Calculated properties

Compound, Space group, Case, Theory, Remark, Average volume per atom [Å³ per atom], measured
monoclinic Ta₂Mo₄C₃, C2/m, "biaxial ε∥ = -2.4%, (001) plane", r²SCAN, -, 12.6, -
rhombohedral Cs₃MoO₃H₃, R3, -, HSE, -, 20.7, -
WMoS4, P-6m2, -, r2SCAN+D3(BJ), -, 17.9, -
tetragonal Cs₂BaSrTe₂F₂, P4mm, at p = 4.5 GPa, r²SCAN, -, 29.2, -
tetragonal NbW₇, P4/mmm, -, HISS+SOC, -, 16.0, -
rhombohedral ordered Mg₀.₃₇₅Hg₀.₆₂₅S, R3m, -, r²SCAN, -, 24.8, -
orthorhombic ZnSnN₂, Pna2₁, -, r²SCAN, -, 13.5, -
rhombohedral Sr₂In₃GaO₈, R3̄m, -, r²SCAN, -, 14.4, -
tetragonal Fe₃Co₄Sn, P4/mmm, -, GGA-PBEsol, -, 11.9, -
Ti2VSi3, Amm2, -1% biaxial strain in the (010) plane, AM05, -, 13.4, -
tetragonal TiMnFe₂, P4/mmm, -, GGA-PBEsol, -, 11.5, -
orthorhombic CaMg, Pnma, -, r2SCAN+D4, -, 30.6, -
tetragonal RuCoIr₆, P4/mmm, at p = 10 GPa, MACE-MPA-0 (machine-learned potential), -, 13.7, -
cubic CsVN₂, Fd3̄m, uniaxial [110] strain of -1%, PET-OMat-S+D3(BJ) (machine-learned potential), -, 18.1, -
In2Ga3Al3As8, P3m1, -, GGA-PBEsol, -, 24.2, -
ZnTe, P63/mmc, at 4 GPa, GGA-PBEsol, -, 25.7, ZnTe (F-43m) at ambient pressure: volume 28.22 Å³/atom (diffraction)
trigonal Hf₃Zr₂VN₆, P3m1, "biaxial ε∥ = -1%, (0001) plane", r2SCAN+D3(BJ), -, 11.0, -
Al7Sb5As2, R3m, +1% biaxial strain in the (0001) plane, GGA-PBEsol, -, 27.8, -
monoclinic C₄H₉NO₄Se, Pc, "biaxial ε∥ = +0.8%, (001) plane", rVV10, -, 9.9, -
Ge5S2SeTe2, I4mm, -, DFT-LDA, -, 22.9, -
orthorhombic CdPb₃SSe₃, Imm2, "ordering with Imm2 symmetry, 50% of pairs unlike", GGA-PBEsol, -, 27.0, -
hexagonal BaSrRu₂O₆, P6₃/mmc, at p = 6 GPa, GGA-PBEsol, -, 12.3, -
C10H6O6, C2/c, at 0.5 GPa, PET-OMAD-S+D3(BJ) (machine-learned potential), -, 9.4, "C10H6O6 (C2/c) at ambient pressure: volume 10.47 Å³/atom (296 K, diffraction)"
orthorhombic LuHfNi₂Ga₄, Amm2, -, MACE-MPA-0 (machine-learned potential), -, 15.9, -
orthorhombic Ti₃Rh₂Cu₂Al, Pmm2, "biaxial ε∥ = +1.6%, (001) plane", r²SCAN, -, 14.7, -
monoclinic TeAsI, C2, -, MACE-MPA-0+D3(BJ) (machine-learned potential), -, 31.7, -
tetragonal FeRh₄AuGa₂, P4/mmm, "biaxial ε∥ = +3%, (001) plane", GGA-PBEsol, -, 13.9, -
orthorhombic NbCu₂, Immm, -, PET-OMat-S (machine-learned potential), doubtful: it relaxed to a cell whose proportions differ from the given one's by over 8%, 14.0, -
orthorhombic V₃PtB₄, Pmmm, "biaxial ε∥ = -1.5%, (001) plane", GGA-PBEsol, -, 9.2, -
1T-NiTe₂, P3̄m1, -, r2SCAN+rVV10, -, 22.6, volume 22.94 Å³/atom (diffraction)
hexagonal ScInS₂, P6₃/mmc, "biaxial ε∥ = +1%, (101̄0) plane", r²SCAN, -, 22.8, -
Ga3Al3P4N2, P3m1, -2.4% biaxial strain in the (11-20) plane, r2SCAN+D4, -, 16.2, -